Simulation summary

rock-salt CaSe was studied in r2SCAN+rVV10, where its ν<sub>TO</sub>(Γ) equals 186 1/cm. In the lab, it shows a zone-centre TO phonon of 168 cm⁻¹.

Within B3LYP, perovskite CaSnO<sub>3</sub> is found to have a calculated E<sub>gap</sub> of 4.22 eV. In the lab, it shows an optical gap of 4.44 eV (perovskite).

hauerite (MnS2) (space group Pa-3) was studied in revTPSS, where its aggregate shear modulus equals 38.3 GPa, its effective isotropic Young modulus Y equals 93.7 GPa, its Poisson's ratio of a randomly oriented polycrystal equals 0.225, its elastic constant C<sub>11</sub> equals 116 GPa, its elastic constant C<sub>12</sub> equals 27.2 GPa and its elastic constant C<sub>13</sub> equals 27.2 GPa.

Nb<sub>3</sub>Se<sub>5</sub>Cl<sub>7</sub> (space group No. 11) was studied in PBE0 (remark: it relaxed far from the starting structure), where its calculated E<sub>gap</sub> equals 2.99 eV. As measured, it has a band gap of 1.49 eV (monoclinic, 300 K).

Within r2SCAN+U+rVV10, WCl<sub>4</sub> (space group No. 12) is found to have a ΔH<sub>f</sub> of -0.98 eV per atom. Experiment gives it a formation enthalpy of -443.1 kJ/mol, or -0.9185 eV/atom (298 K).

Within MS2, Na2MnGe2Se6 (space group I4/mcm) is found to have an atomic volume of 26.3 Å³ per atom. When Na2MnGe2Se6 (I4/mcm) is measured, the volume is 26.19 Å³/atom (153 K, diffraction).

Within PET-OMATPES (a learned potential that was trained on r2SCAN), at its own relaxed structure and not DFT's, H<sub>3</sub>PO<sub>4</sub> (space group No. 14) is found to have an atomic volume of 9.6 Å³ per atom. Measurements on H3PO4 (P21/c) find a volume of 9.12 Å³/atom (295 K, diffraction).

Within revTPSS, A15 Ti3Ir (space group Pm-3n) is found to have a lattice parameter a of 4.969 Å. In experiments on Ti3Ir (Pm-3n), a = 5.008 Å (A15).

LaFe4Sb12 (space group Im-3) was studied in rVV10, where its Fe spin moment equals 0.35 μ_B.

cyanospinel K<sub>2</sub>Hg(CN)<sub>4</sub> was studied in AM05, where its atomic volume equals 24.7 Å³ per atom. In the lab, it shows a volume of 23.61 Å³/atom (diffraction).

wurtzite GaN (space group P63mc) was studied in B3LYP, where its aggregate shear modulus equals 117 GPa, its effective isotropic Young modulus Y equals 290 GPa, its Poisson's ratio of a randomly oriented polycrystal equals 0.237, its elastic constant C<sub>11</sub> equals 354 GPa, its elastic constant C<sub>12</sub> equals 116 GPa and its elastic constant C<sub>13</sub> equals 80.9 GPa. In experiments on it, the shear modulus is 121 GPa (wurtzite, single crystal, indentation), the Young's modulus is 294 GPa, the Poisson's ratio is 0.23 (biaxial strain, survey of literature data, x-ray lattice strain), the C11 is 390 GPa (298 K), the C12 is 145 GPa (wurtzite) and the C13 is 106 GPa (wurtzite, single crystal, bulk).

Within revPBE+D3, L12 Fe3Pt (space group Pm-3m) is found to have a ΔH<sub>f</sub> of -0.04 eV per atom.